Computed values

Compound	Space group	Case	Theory	Remark	Result	expt.
layered perovskite SRO214	-	under biaxial strain of +1% in the (100) plane	PBE	-	unit-cell edge length c 13.01 angstrom; crystallographic density D_x 5.763 g/cc; average distance from each atom to its closest neighbor 2.139 angstrom; shortest O–neighbor distance in the first coordination shell 1.923 angstrom; distance from O to its farthest first-shell neighbor 2.106 angstrom; relative change in the (100) interplanar spacing -0.869 %	unstrained Sr2RuO4 (K2NiF4 type, I4/mmm): a = 3.871, c = 12.74 Å (295 K), density = 5.911 g/cm³
CuGaS2	P3m1	+2% biaxial strain in the (10-10) plane	PBE	-	unit-cell edge length c 6.353 angstrom; crystallographic density D_x 4.112 g/cc; average distance from each atom to its closest neighbor 2.296 angstrom; shortest S–neighbor distance in the first coordination shell 2.246 angstrom; distance from S to its farthest first-shell neighbor 2.449 angstrom; relative change in the (101̄0) interplanar spacing -1.614 %	unstrained CuGaS2 (gallite, I-42d): density = 4.36 g/cm³
MnFe₂Si	R3̄m, No. 166	under biaxial strain of -3% in the (112̄0) plane	PBE	doubtful	unit-cell edge length c 9.406 angstrom; crystallographic density D_x 7.715 g/cc; average distance from each atom to its closest neighbor 2.334 angstrom; shortest Fe–neighbor distance in the first coordination shell 2.334 angstrom; distance from Fe to its farthest first-shell neighbor 2.807 angstrom; relative change in the (112̄0) interplanar spacing 1.990 %	-
Hg₄Sb	R3̄m, No. 166	-	PBEsol	doubtful	unit-cell edge length c 36.24 angstrom	-
ordered NiGe₀.₂₅Si₀.₇₅	R3, No. 146	under biaxial strain of +1.5% in the (101̄0) plane	PBE	-	unit-cell edge length c 8.135 angstrom; crystallographic density D_x 6.688 g/cc; average distance from each atom to its closest neighbor 2.386 angstrom; shortest Ge–neighbor distance in the first coordination shell 2.469 angstrom; distance from Ge to its farthest first-shell neighbor 2.532 angstrom; relative change in the (101̄0) interplanar spacing -1.504 %	-
MgZn₂O₃	P3m1, No. 156	under biaxial strain of +0.75% in the (101̄0) plane	PBEsol	-	unit-cell edge length c 15.63 angstrom; crystallographic density D_x 4.705 g/cc; average distance from each atom to its closest neighbor 1.977 angstrom; shortest Zn–neighbor distance in the first coordination shell 1.979 angstrom; distance from Zn to its farthest first-shell neighbor 1.992 angstrom; relative change in the (101̄0) interplanar spacing -0.810 %	-
cerium metal	P6₃/mmc, No. 194	-	PBEsol	-	unit-cell edge length c 5.702 angstrom; crystallographic density D_x 9.940 g/cc	Ce (phase not stated): density = 6.67 g/cm³ (293 K, one allotrope, not named)
Li2BiNbO6	R3	+1% biaxial strain in the (10-10) plane	PBE	-	unit-cell edge length c 14.31 angstrom; crystallographic density D_x 5.912 g/cc; average distance from each atom to its closest neighbor 1.989 angstrom; shortest Li–neighbor distance in the first coordination shell 1.991 angstrom; distance from Li to its farthest first-shell neighbor 2.299 angstrom; relative change in the (101̄0) interplanar spacing -0.603 %	-
ordered In₀.₅Ga₀.₅Se	I4/mcm, No. 140	+2.4% [100] uniaxial strain	LDA	-	unit-cell edge length c 6.186 angstrom; crystallographic density D_x 5.974 g/cc; average distance from each atom to its closest neighbor 2.588 angstrom; shortest In–neighbor distance in the first coordination shell 3.093 angstrom; distance from In to its farthest first-shell neighbor 3.332 angstrom	unstrained In0.5Ga0.5Se (I4/mcm): a = 8.051, c = 6.317 Å (X-ray diffraction)
MoCoAl₁₀	R3̄, No. 148	-1% [11̄00] uniaxial strain	LDA	-	unit-cell edge length c 25.72 angstrom; crystallographic density D_x 4.060 g/cc; average distance from each atom to its closest neighbor 2.637 angstrom; shortest Mo–neighbor distance in the first coordination shell 2.694 angstrom; distance from Mo to its farthest first-shell neighbor 2.806 angstrom; average Poisson strain 0.326 %	-
AlVO4	I-4m2	-0.5% biaxial strain in the (100) plane	PBE	-	unit-cell edge length c 9.105 angstrom; crystallographic density D_x 3.793 g/cc; average distance from each atom to its closest neighbor 1.877 angstrom; shortest V–neighbor distance in the first coordination shell 1.868 angstrom; distance from V to its farthest first-shell neighbor 1.886 angstrom; relative change in the (100) interplanar spacing 0.326 %	-
Eu₂OTe	R3̄m, No. 166	+1.6% [112̄0] uniaxial strain	PBE	-	unit-cell edge length c 20.76 angstrom; crystallographic density D_x 7.677 g/cc; average distance from each atom to its closest neighbor 2.747 angstrom; shortest O–neighbor distance in the first coordination shell 2.612 angstrom; distance from O to its farthest first-shell neighbor 2.700 angstrom; average Poisson strain -0.540 %	-
ErNbC₂	R3̄m, No. 166	-	PBEsol	doubtful	unit-cell edge length c 16.44 angstrom	-
Li₄C₂N₃F₃	P6̄2m, No. 189	-	PBE+D3(BJ)	doubtful	unit-cell edge length c 5.960 angstrom	-
antimony(III) iodide	P6₃, No. 173	-1.2% [112̄0] uniaxial strain	r2SCAN+D3(BJ)	-	unit-cell edge length c 7.200 angstrom; crystallographic density D_x 4.828 g/cc; average distance from each atom to its closest neighbor 2.803 angstrom; shortest I–neighbor distance in the first coordination shell 2.802 angstrom; distance from I to its farthest first-shell neighbor 3.467 angstrom; average Poisson strain 0.291 %	unstrained SbI3 (rhombohedral, R-3): density = 4.92 g/cm³ (298 K)
Cu₅FBr₄	I4/mmm, No. 139	-	r2SCAN	doubtful	unit-cell edge length c 4.959 angstrom; shortest Br–neighbor distance in the first coordination shell 2.493 angstrom; distance from Br to its farthest first-shell neighbor 2.782 angstrom	-
Sr₂TiSnO₆	P4/m, No. 83	under biaxial strain of -0.75% in the (110) plane	PBE	-	unit-cell edge length c 4.044 angstrom; crystallographic density D_x 5.643 g/cc; average distance from each atom to its closest neighbor 2.116 angstrom; shortest Ti–neighbor distance in the first coordination shell 1.953 angstrom; distance from Ti to its farthest first-shell neighbor 2.022 angstrom; relative change in the (110) interplanar spacing 0.492 %	-
MoPtS4	P-6m2	-1.6% uniaxial strain along [11-20]	PBE+D3(BJ)	-	unit-cell edge length c 11.80 angstrom; crystallographic density D_x 6.525 g/cc; average distance from each atom to its closest neighbor 2.406 angstrom; shortest S–neighbor distance in the first coordination shell 2.398 angstrom; distance from S to its farthest first-shell neighbor 2.431 angstrom; average Poisson strain 0.545 %	-
CuZr	Cm, No. 8	-	PBE	doubtful	unit-cell edge length c 5.451 angstrom	-
AuCoAs₂	P3̄m1, No. 164	under biaxial strain of +1.5% in the (101̄0) plane	PBE	-	unit-cell edge length c 5.407 angstrom; crystallographic density D_x 9.766 g/cc; average distance from each atom to its closest neighbor 2.487 angstrom; shortest Co–neighbor distance in the first coordination shell 2.415 angstrom; distance from Co to its farthest first-shell neighbor 2.704 angstrom; relative change in the (101̄0) interplanar spacing -1.796 %	-
NbVO5	Cm	-	PBEsol	doubtful	unit-cell edge length c 4.011 angstrom; shortest V–neighbor distance in the first coordination shell 1.590 angstrom	-
BiVC₂	P6₃mc, No. 186	-	PBE+D3(BJ)	doubtful	unit-cell edge length c 13.63 angstrom	-
tantalum(IV) telluride	R3̄m, No. 166	-1.5% [112̄0] uniaxial strain	PBE+D3(BJ)	-	unit-cell edge length c 20.62 angstrom; crystallographic density D_x 9.422 g/cc; average distance from each atom to its closest neighbor 2.785 angstrom; shortest Te–neighbor distance in the first coordination shell 2.785 angstrom; distance from Te to its farthest first-shell neighbor 2.791 angstrom; average Poisson strain 0.298 %	unstrained TaTe2 (rhombohedral, R-3m): density = 9.4 g/cm³
TaWN₂	P6̄m2, No. 187	under biaxial strain of -0.75% in the (101̄0) plane	PBEsol	-	unit-cell edge length c 5.700 angstrom; crystallographic density D_x 15.89 g/cc; average distance from each atom to its closest neighbor 2.183 angstrom; shortest N–neighbor distance in the first coordination shell 2.176 angstrom; distance from N to its farthest first-shell neighbor 2.206 angstrom; relative change in the (101̄0) interplanar spacing 0.512 %	-
ordered In₀.₈Al₀.₂As	I4̄m2, No. 119	-0.8% [100] uniaxial strain	PBEsol	-	unit-cell edge length c 30.09 angstrom; crystallographic density D_x 5.304 g/cc; average distance from each atom to its closest neighbor 2.582 angstrom; shortest As–neighbor distance in the first coordination shell 2.489 angstrom; distance from As to its farthest first-shell neighbor 2.632 angstrom; average Poisson strain 0.227 %	-
Rb3TaO8	I-42m	+2.4% uniaxial strain along [100]	LDA	-	unit-cell edge length c 7.609 angstrom; crystallographic density D_x 5.066 g/cc; average distance from each atom to its closest neighbor 1.833 angstrom; shortest Rb–neighbor distance in the first coordination shell 2.703 angstrom; distance from Rb to its farthest first-shell neighbor 3.268 angstrom; average Poisson strain -0.606 %	unstrained Rb3TaO8 (I-42m): c = 8.063 Å (powder X-ray diffraction)
NbSn₃Se₈	P6̄m2, No. 187	-2.4% [112̄0] uniaxial strain	PBE+D3(BJ)	-	unit-cell edge length c 23.66 angstrom; crystallographic density D_x 6.469 g/cc; average distance from each atom to its closest neighbor 2.719 angstrom; shortest Se–neighbor distance in the first coordination shell 2.639 angstrom; distance from Se to its farthest first-shell neighbor 2.779 angstrom; average Poisson strain 0.672 %	-
ordered MgSn₀.₅Ge₀.₅O₃	R3, No. 146	under biaxial strain of -2% in the (112̄0) plane	PBE	-	unit-cell edge length c 13.53 angstrom; crystallographic density D_x 5.357 g/cc; average distance from each atom to its closest neighbor 1.956 angstrom; shortest O–neighbor distance in the first coordination shell 1.879 angstrom; distance from O to its farthest first-shell neighbor 2.186 angstrom; relative change in the (112̄0) interplanar spacing 1.406 %	-
Hf₂CN	P4/mmm, No. 123	under biaxial strain of +2% in the (100) plane	PBE	-	unit-cell edge length c 4.681 angstrom; crystallographic density D_x 12.76 g/cc; average distance from each atom to its closest neighbor 2.308 angstrom; shortest C–neighbor distance in the first coordination shell 2.308 angstrom; distance from C to its farthest first-shell neighbor 2.340 angstrom; relative change in the (100) interplanar spacing -0.984 %	-
Mg₂Mn₂N	P4/mmm, No. 123	+1.5% [100] uniaxial strain	PBE	not the ground state	unit-cell edge length c 3.648 angstrom; crystallographic density D_x 4.103 g/cc; average distance from each atom to its closest neighbor 2.171 angstrom; shortest Mn–neighbor distance in the first coordination shell 1.824 angstrom; distance from Mn to its farthest first-shell neighbor 3.094 angstrom	-
24R-carborundum	-	+0.75% [112̄0] uniaxial strain	PBE	-	unit-cell edge length c 60.67 angstrom; crystallographic density D_x 3.158 g/cc; average distance from each atom to its closest neighbor 1.895 angstrom; shortest C–neighbor distance in the first coordination shell 1.894 angstrom; distance from C to its farthest first-shell neighbor 1.903 angstrom; average Poisson strain -0.108 %	unstrained SiC (27R, R3m): a = 3.073, c = 67.86 Å; unstrained SiC (phase not stated): density = 3.21 g/cm³ (platelets)
LaCeBr₆	P6̄, No. 174	+1% [112̄0] uniaxial strain	PBE	-	unit-cell edge length c 4.408 angstrom; crystallographic density D_x 4.886 g/cc; average distance from each atom to its closest neighbor 3.072 angstrom; shortest Br–neighbor distance in the first coordination shell 3.060 angstrom; distance from Br to its farthest first-shell neighbor 3.744 angstrom; average Poisson strain -0.245 %	-